First-principles data

Compound	Space group	Case	Theory	Remark	Result	expt.
Mg2TlSbO6	R3	gap: HSE06	the Bethe-Salpeter equation (on r²SCAN's bands)	-	binding energy of the lowest singlet exciton by the Bethe-Salpeter equation 0.300 eV; height of the first bright exciton above the lowest singlet 0.000 meV; separation of the lowest singlet from the first that isn't dark 0.000 meV	-
Co2Fe4Cs3As6	Immm	double counting: fixed, bands: r2scan, kelvin: 600, wavelength: 5000	r²SCAN+DMFT at 600 K with no U on the anions and a fixed double counting	-	paramagnet's gap in DMFT's optics 0.0 eV; reflectance at 5000 nm by DMFT 62 %; absorption coefficient at 5000 nm by DMFT 14.4 per μm; weight of the conductivity under 0.5 eV by DMFT, as a share of the bands' 93 %; solar absorptance of a flat surface by DMFT 59 %; daylight transmittance of a metal's 10 nm film by DMFT 50 %	-
W2Si3O12	C2/c	-	r2SCAN	-	theoretical least direct gap 3.74 eV	-
SnGeSeS	P21/m	-	r²SCAN+rVV10	-	magnetic moment 0.0 μB/atom	-
ordered SbTe0.5S2.5	Cmcm	(010) face	r²SCAN+rVV10	perhaps lowered by a distortion	surface energy 0.1 J/m2	-
Ag2CuGe2Si3P6	I-42m	(103) face	r2SCAN	perhaps lowered by a distortion	surface energy 1.0 J/m2	-
SnZn2P2Te	I-4m2	-	r2SCAN	-	shear modulus 36 GPa; Young's modulus 91 GPa	-
tellurium dioxide (TeO2)	P212121	(110) face	r²SCAN+D4	-	ionization potential 6.3 eV	-
3R-MoSe2	R3m	-	HSE06, on the structure from r²SCAN+rVV10	-	electronic permittivity in HSE06 12.64	MoSe2 (2H, P63/mmc): electronic permittivity = 17.1 (in the basal plane, infrared reflectivity)
Zn4Rb3As4Br	Amm2	(001) face	r2SCAN	-	surface energy 0.2 J/m2	-
CdTe3	Cc	-	r²SCAN+rVV10	-	bulk modulus 25 GPa	-
Pt2GeP2S	P21	temperature: 300	HSE06	-	lattice thermal conductivity along c at 300 K by the Boltzmann equation in HSE06 44.78 W/(m K)	-
PtPbSe3	Cmcm	-	r²SCAN+rVV10	-	magnetic moment 0.0 μB/atom	-
Cr4AlB4	Immm	-	r2SCAN	-	formation energy -0.4 eV/atom	-
Al2Co7Fe2B8	Immm	-	r2SCAN	-	shear modulus 150 GPa; Young's modulus 373 GPa	-
MgBiBa2O6	Fm-3m	-	r2SCAN	-	bulk modulus 110 GPa	-
CuBaTlO2	Pnma	-	r²SCAN+U	-	theoretical band gap 2.0 eV	-
ordered TlGa0.5Al0.5Te2	I-42m	temperature: 600, bands: hse06, carriers: electrons, doping: 19	perturbation theory (r²SCAN)	-	electronic permittivity, as AMSET was given it 10.6	-
BeLiSb	R3m	-	r²SCAN+rVV10	-	formation energy -0.3 eV/atom	-
CuPbOSe	P4/nmm	-	r2SCAN	-	magnetic moment 0.0 μB/atom	-
ZnGe5As2	P-4m2	temperature: 150	r2SCAN	without scattering by electrons	lattice thermal conductivity in its best direction at 150 K by the Boltzmann equation in r2SCAN 69.05 W/(m K); mean lattice thermal conductivity with one isotope of each element at 150 K by the Boltzmann equation in r2SCAN 72.30 W/(m K); lattice thermal conductivity along a at 150 K by the Boltzmann equation in r2SCAN 69.05 W/(m K); lattice thermal conductivity along b at 150 K by the Boltzmann equation in r2SCAN 69.05 W/(m K); lattice thermal conductivity along c at 150 K by the Boltzmann equation in r2SCAN 50.28 W/(m K)	-
WSb2O6	Pmn21	-	r2SCAN	-	theoretical band gap 2.3 eV	WSb2O6 (P-1): band gap = 2.42 eV (nanostructure, UV-vis absorption edge of a suspension)
YAl(BO3)2	R-3	(10-14) surface	r2SCAN	-	surface energy 0.9 J/m2	-
WAs2Te2	P3m1	-	HSE06 with spin-orbit coupling where it matters, at 300 K	-	density-of-states mass of the holes in HSE06 1.03 mₑ	-